With r2SCAN meta-GGA, we obtain for Hf3Fe4Sn (R-3m, no. 166) an E_form of -0.08 eV per atom. Calculations on Lu2Hf2O7 (C2/m) with r2SCAN meta-GGA yield an E_form of -3.80 eV per atom. Calculations on C20H16Cl4Cu4As4 (P-1) with rVV10 yield an E_form of -0.04 eV per atom. Calculations on Nb4VCo5 (P4/mmm) with BEEF-vdW (remark: doubtful: it includes the strain energy of another functional's geometry) yield an E_form of -0.05 eV per atom. With SOGGA, we obtain for SrMoPO2 (P4/mmm, no. 123) an E_form of -1.54 eV per atom. Calculations on Sr2Pt3Ag4 (Fmmm, no. 69) with HSE06 hybrid DFT yield an E_form of -0.47 eV per atom. With DFT-LDA, we obtain for NbLi7 (Fm-3m, no. 225) (remark: doubtful: it includes the strain energy of another functional's geometry) an E_form of 0.44 eV per atom. Calculations on MgCd5Te6 (P3m1, no. 156) with HSE06 hybrid DFT (remark: doubtful: it includes the strain energy of another functional's geometry) yield an E_form of -0.66 eV per atom. With DFT-LDA, we obtain for HfMo2CrN4 (P3m1) (remark: doubtful: it includes the strain energy of another functional's geometry) an E_form of -0.95 eV per atom. Calculations on Ba2Ni2Al (Immm, no. 71) with DFT-LDA (remark: doubtful: it includes the strain energy of another functional's geometry) yield an E_form of -0.08 eV per atom. Calculations on zircon-type lutetium phosphate (I4_1/amd, no. 141) with vdW-DF-C09 (remark: doubtful: it includes the strain energy of another functional's geometry) yield an E_form of -3.08 eV per atom. Experiment gives it a formation enthalpy of -1956 kJ/mol, or -3.378 eV/atom (powder, 298.15 K, oxide-melt solution calorimetry). With r2SCAN meta-GGA, we obtain for ZrTi2MoN4 (R3m, no. 160) an E_form of -1.51 eV per atom. Calculations on SrIrRhO6 (P-31m, no. 162) with DFT-LDA (remark: doubtful: it includes the strain energy of another functional's geometry) yield an E_form of -1.68 eV per atom. With SOGGA, we obtain for Ge2SnSi3C6 (P1, no. 1) an E_form of 0.49 eV per atom. Calculations on ScTiP2 (P4/mmm, no. 123) with PET-OMAD-S (machine-learned potential) yield an E_form of -1.34 eV per atom. With r2SCAN meta-GGA, we obtain for Mg3Zn2S2Te3 (Imm2, no. 44) an E_form of -1.01 eV per atom.